Simulation summary

monoclinic Sn5Sb (Cm) / DFT (PBE) / density of states within about 0.2 eV of the Fermi level: 0.517 states/eV per atom
rhombohedral Pt3SSe5 (R3), +3% (0001) biaxial strain / DFT (PBE) (remark: doubtful) / density of states within about 0.2 eV of the Fermi level: 0.207 states/eV per atom
PbBeS2 (R-3m) / r2SCAN+rVV10 / density of states within about 0.2 eV of the Fermi level: 0.058 states/eV per atom
tetragonal Na2ScBiSb (P4/nmm), +2.4% (001) biaxial strain / WC / density of states within about 0.2 eV of the Fermi level: 0.907 states/eV per atom
orthorhombic NbSi (Cmmm) / DFT (LDA) / density of states within about 0.2 eV of the Fermi level: 0.516 states/eV per atom
trigonal CTa2 (P-3m1), in the CV2 lattice / DFT (PBEsol) / density of states within about 0.2 eV of the Fermi level: 0.374 states/eV per atom / mean Fermi velocity: 5.151 10⁵ m/s / Drude plasma energy (mean over directions): 5.585 eV / Drude plasma energy (in the basal plane): 5.670 eV / Drude plasma energy (along c): 5.411 eV / resistivity times mean free path, ρλ (mean over directions): 10.00 10⁻¹⁶ Ω m²
NiCoSeTe, sheet / DFT (PBE) (remark: doubtful) / density of states within about 0.2 eV of the Fermi level: 0.925 states/eV per atom
rhombohedral ZnAl (R-3m), +1% (0001) biaxial strain / DFT (PBE) / density of states within about 0.2 eV of the Fermi level: 0.315 states/eV per atom / mean Fermi velocity: 14.31 10⁵ m/s / energy relative to the unstrained cell: 1.009 meV/atom / mean in-plane stress, positive in tension: 0.703 GPa
hexagonal GaP (P63/mmc) / DFT (r2SCAN) / density of states within about 0.2 eV of the Fermi level: 0.319 states/eV per atom
PbGeSe2Te, sheet / rVV10 / density of states within about 0.2 eV of the Fermi level: 0.783 states/eV per atom
MnP-type VAs, +3% (010) biaxial strain / DFT (LDA) / density of states within about 0.2 eV of the Fermi level: 0.645 states/eV per atom
hexagonal ZrCo3B2 (P6/mmm) / DFT (PBE) / density of states within about 0.2 eV of the Fermi level: 0.521 states/eV per atom
hexagonal ZrMoN2 (P-6m2), +1% axial strain in the [1-100] direction / DFT (LDA) / density of states within about 0.2 eV of the Fermi level: 0.541 states/eV per atom / mean Fermi velocity: 2.799 10⁵ m/s / energy relative to the unstrained cell: 1.244 meV/atom / uniaxial stress, positive in tension: 3.591 GPa
cubic RbTl2Bi (Fm-3m), -0.8% (001) biaxial strain / DFT (LDA) / density of states within about 0.2 eV of the Fermi level: 0.221 states/eV per atom / mean Fermi velocity: 7.123 10⁵ m/s / energy relative to the unstrained cell: 0.276 meV/atom / mean in-plane stress, positive in tension: -0.192 GPa
Ir2Co5Ni (C2/m) / DFT (PBE) / density of states within about 0.2 eV of the Fermi level: 1.211 states/eV per atom / spin polarisation near the Fermi level: -36.17 % / largest spin moment on one atom: 1.788 μB
monoclinic CoNi3GeSi3 (Pm), +2% (010) biaxial strain / WC / density of states within about 0.2 eV of the Fermi level: 0.303 states/eV per atom
RhCu (Cmmm) / DFT (r2SCAN) / density of states within about 0.2 eV of the Fermi level: 1.198 states/eV per atom / mean Fermi velocity: 3.656 10⁵ m/s
GaInN2 (P4/mmm), on the lattice of GaScN2 / PW91 (remark: doubtful) / density of states within about 0.2 eV of the Fermi level: 0.091 states/eV per atom
MgAuZn2 (Fm-3m) / DFT (PBEsol) / density of states within about 0.2 eV of the Fermi level: 0.191 states/eV per atom / mean Fermi velocity: 13.94 10⁵ m/s
tetragonal NiCoAl2 (P4/mmm) / DFT (PBEsol) / density of states within about 0.2 eV of the Fermi level: 0.587 states/eV per atom / mean Fermi velocity: 3.558 10⁵ m/s
tetragonal InSr2VO6 (P4/mmm) / DFT (PBEsol) / density of states within about 0.2 eV of the Fermi level: 0.080 states/eV per atom
In2Al2N3P (Pmm2), +0.75% biaxial strain in the (001) plane / DFT (r2SCAN) / density of states within about 0.2 eV of the Fermi level: 0.058 states/eV per atom / energy relative to the unstrained cell: 0.786 meV/atom / mean in-plane stress, positive in tension: 1.097 GPa
hexagonal Mn3Sn (P63/mmc), collinear AFM, moments changing sign from one (0001) plane to the next / PW91 / density of states within about 0.2 eV of the Fermi level: 0.664 states/eV per atom / largest spin moment on one atom: 1.978 μB; vs experimental value: Mn3Sn (P63/mmc): ordered moment = 2.54 μB (single crystal, for Mn, single-crystal neutron diffraction at 300 K)
TaRu2Al (P4/mmm), +0.75% shear strain between [100] and [001] / DFT (r2SCAN) / density of states within about 0.2 eV of the Fermi level: 0.204 states/eV per atom / mean Fermi velocity: 5.008 10⁵ m/s / energy relative to the unstrained cell: 0.310 meV/atom / shear stress: 0.899 GPa
SrCo2ZrO6 (P4/mmm), at 3 GPa / DFT (PBE) (remark: doubtful) / density of states within about 0.2 eV of the Fermi level: 0.346 states/eV per atom
IrCu (R-3m), started as CuPt type / DFT (PBEsol) / density of states within about 0.2 eV of the Fermi level: 1.169 states/eV per atom / mean Fermi velocity: 3.655 10⁵ m/s
tetragonal ordered Sr0.5Ca0.5RuO3 (I-42m), biaxially strained by +2.4% in the (001) plane, cell otherwise fixed / DFT (PBE) / density of states within about 0.2 eV of the Fermi level: 0.503 states/eV per atom / spin polarisation near the Fermi level: -48.45 % / largest spin moment on one atom: 1.055 μB / energy relative to the unstrained cell: 14.93 meV/atom / mean in-plane stress, positive in tension: 7.832 GPa
cubic Ni3Pd (Fm-3m), at a pressure of 2 GPa / DFT (LDA) / density of states within about 0.2 eV of the Fermi level: 1.859 states/eV per atom / spin polarisation near the Fermi level: -50.35 % / largest spin moment on one atom: 0.565 μB
Sn (P63/mmc) / WC / density of states within about 0.2 eV of the Fermi level: 0.052 states/eV per atom
Ta3NbCN3 (Cm), at 12 GPa / DFT (PBE) / density of states within about 0.2 eV of the Fermi level: 0.311 states/eV per atom
rhombohedral PbSnBi2 (R3m), at a pressure of 2 GPa / revPBE+D3(BJ) (remark: doubtful: it relaxed to a cell whose proportions differ from the given one's by over 8%) / density of states within about 0.2 eV of the Fermi level: 0.615 states/eV per atom / mean Fermi velocity: 8.723 10⁵ m/s
VGe2Sb (R3m), +1.6% biaxial strain in the (0001) plane, other dimensions held / DFT (PBE) / density of states within about 0.2 eV of the Fermi level: 0.789 states/eV per atom / mean Fermi velocity: 2.434 10⁵ m/s